In the lab, HoFe2Si2 (I4/mmm) shows a = 3.901, c = 9.921 Å (ThCr2Si2 type).
Q: What does GGA-PBEsol give for ThCr2Si2-type HoFe2Si2 (space group I4/mmm)?
A: The length of lattice vector a is 3.901 Å, the density is 7.702 g/cc, the mean distance to the closest neighbouring atom is 2.400 Å and the minimum distance between any two atoms is 2.243 Å.

Q: What does r²SCAN give for sulfur at the chlorine position (S_Cl) in a sheet of CaZnAsCl (1 out of 8)?
A: The length of lattice vector a is 4.121 Å, the distance between the outermost atomic planes is 9.894 Å, the average of the 3 shortest interatomic distances from the doping site is 2.593 Å and the per-atom area change ΔA/A_0 is -0.581 %.

Task: estimate the r²SCAN result for Ti substituting for V (site 1 of 2) in HfV2MoO6 (space group R3) (1 in 8) (remark: doubtful).
Answer: length of lattice vector a 5.170 Å, c-axis length 14.53 Å and relative change in volume per atom 4.203 %

Task: estimate the HSE result for phosphorus at the oxygen position (P_O) (4-fold site) in Mg2V2O7 (magnesium pyrovanadate) (space group C2/m) (1 out of 21).
Answer: length of lattice vector a 6.459 Å, b 8.755 Å, c-axis length 5.026 Å, mean dopant–nearest-neighbour distance 2.194 Å and relative change in volume per atom 4.766 %

Q: What does r²SCAN give for oxygen at the sulfur position (O_S) in AgCd2TlS4 (space group I-42m) (1 out of 16)?
A: The length of lattice vector a is 5.884 Å, the c-axis length is 11.49 Å, the average of the 4 shortest interatomic distances from the doping site is 2.265 Å and the relative change in volume per atom is -2.683 %.

Measurements on Ag (P63/mmc) find a = 2.93, c = 4.79 Å (diffraction).
Task: estimate the r²SCAN result for 2H-silver.
Answer: length of lattice vector a 2.900 Å and c-axis length 4.766 Å

Task: estimate the GGA-PBEsol result for Ti3CoPd2 (space group P4/mmm).
Answer: length of lattice vector a 2.799 Å, c-axis length 10.88 Å, density 8.098 g/cc, mean distance to the closest neighbouring atom 2.646 Å and minimum distance between any two atoms 2.539 Å

Task: estimate the r²SCAN result for cobalt at the platinum position (Co_Pt) (6-fold site) in CaCu5-type SrPt5 (1 out of 30).
Answer: length of lattice vector a 5.442 Å, c-axis length 4.351 Å, average of the 6 shortest interatomic distances from the doping site 2.637 Å and relative change in volume per atom -0.436 %

Q: What does r²SCAN give for Ca2BiS (space group R-3m)?
A: The length of lattice vector a is 4.078 Å, the c-axis length is 23.20 Å, the density is 4.788 g/cc, the mean distance to the closest neighbouring atom is 2.957 Å and the minimum distance between any two atoms is 2.857 Å.

Experiment gives Ca2CrNbO6 (P21/c) a = 5.42, b = 5.491 Å (powder, Rietveld refinement, on the paper's own axes).
Q: What does HSE give for Ca2CrNbO6 (space group P21/c) (remark: not the ground state)?
A: The length of lattice vector a is 5.396 Å, the b is 5.502 Å and the c-axis length is 9.378 Å.

Experimentally, FeBO3 (R-3c) has a = 4.628, c = 14.488 Å (calcite type, 298 K, X-ray powder diffraction).
Q: What does r²SCAN give for calcite-type iron borate?
A: The length of lattice vector a is 4.624 Å and the c-axis length is 14.45 Å.

Task: estimate the GGA-PBEsol result for a (10-10) slab of MgLaPd2Ge2 (approximately 8 Å thick, indexed in the unit cell of the ordered structure).
Answer: length of lattice vector a 4.329 Å, b 7.007 Å, mean distance to the closest neighbouring atom 2.604 Å and distance between the outermost atomic planes 6.098 Å

Task: estimate the GGA-PBEsol result for a (10-10) film of Sc3RhCu2 (about 8 Å thick ({211} on the underlying cubic axes)).
Answer: length of lattice vector a 4.530 Å, b 11.10 Å, mean distance to the closest neighbouring atom 2.628 Å and distance between the outermost atomic planes 6.488 Å

Q: What does r²SCAN give for silicon at the phosphorus position (Si_P) (site 5 of 5) in Ga5AlP5As (space group P1) (1 out of 10)?
A: The length of lattice vector a is 3.860 Å, the b is 6.858 Å, the c-axis length is 10.30 Å, the average of the 4 shortest interatomic distances from the doping site is 2.372 Å and the relative change in volume per atom is 0.745 %.

Q: What does r²SCAN give for Ti substituting for Ta in Ta4AlSi (space group I422) (1 in 16)?
A: The length of lattice vector a is 6.249 Å, the c-axis length is 5.064 Å, the average of the 15 shortest interatomic distances from the doping site is 3.040 Å and the relative change in volume per atom is -0.202 %.

Task: estimate the r²SCAN result for sulfur at the nitrogen position (S_N) (next to 2 Ru) in La2RuN3 (space group Immm) (1 out of 15).
Answer: length of lattice vector a 3.725 Å, b 3.909 Å, c-axis length 13.21 Å, average of the 2 shortest interatomic distances from the doping site 2.284 Å and relative change in volume per atom 4.026 %